Simulation summary

compound, symmetry, case, functional, remark, result, measured
(001) ScGaO3 surface, "Pnma, No. 62", 7.5 Å thick film, MACE-MPA-0 (machine-learned potential), -, surface energy 1.4 J/m², -
(100) ZrTiN surface, "Cmmm, No. 65", 3.5 Å thick film, PBEsol, -, density of states within about 0.2 eV of the Fermi level 0.756 states/eV per atom, -
(100) NiZnAl2 surface, "P21/m, No. 11", 6.2 Å thick film, PBE, -, work function 4.1 eV, -
(010) Lu2In3N5 surface, "Immm, No. 71", 9.5 Å thick film, PBE, -, electron affinity 3.8 eV, -
GeSi2N4, "Imma, No. 74", "aluminum-for-germanium substitution (Al(Ge)), substituted fraction x = 1/4", PET-MAD-S 1.6 (machine-learned potential), -, substitution energy -2.2 eV, -
InGaSe2, "Cm, No. 8", "free-standing 2D crystal, 1L nanosheet", PBE0@PBE, doubtful, electron affinity 3.6 eV, -
(0001) YGa3 surface, "P63/mmc, No. 194", 6.8 Å thick film, PBE, doubtful: it includes the strain energy of another functional's geometry, surface energy 0.9 J/m², -
MoWS4, "C2/m, No. 12", "free-standing 2D crystal, 3-layer", PBE+D3(BJ), -, mean distance to the nearest neighbour 2.403 Å; height between the outermost atoms 15.28 Å; mean spacing of the layers 6.068 Å, -
elemental antimony, -, "film with its surfaces parallel to the (0001) planes, roughly 15 Å in thickness, outermost Sb sites occupied by Bi", HSE06, "doubtful: the step to a band edge, which was taken from another method's bands, may not hold here", work function 3.9 eV, -
(001) palladium diarsenide surface, "C2/c, No. 15", 10.6 Å thick film, LDA, -, surface energy 1.4 J/m², -
Ga4TeSeS2, -, sheet, PBE, doubtful, ionization potential 5.2 eV, -
MoIrO4, P21/c, -, PBEsol, -, net magnetic moment 0.2 μB per atom, -
MnAl2Te4, "Fmm2, No. 42", "silver-for-manganese substitution (Ag(Mn)), substituted fraction x = 1/4", PBEsol, -, lattice constant a 8.200 Å; lattice constant b 8.322 Å; lattice constant c 12.39 Å; mean distance from the doped site to its 4 nearest neighbours 2.738 Å; change in volume per atom -0.359 %, -
moganite (silicon(IV) oxide), -, -, MACE-MPA-0 (machine-learned potential), -, volume 14 Å³ per atom, "volume 12.67 Å³/atom (298 K, diffraction)"
PtNiGe, "Pmmn, No. 59", -, PBEsol, -, elastic Debye temperature 281.2 K, -
ZnCd3S2Se2, "Pm, No. 6", -, PBE, -, formation energy -0.6 eV per atom, -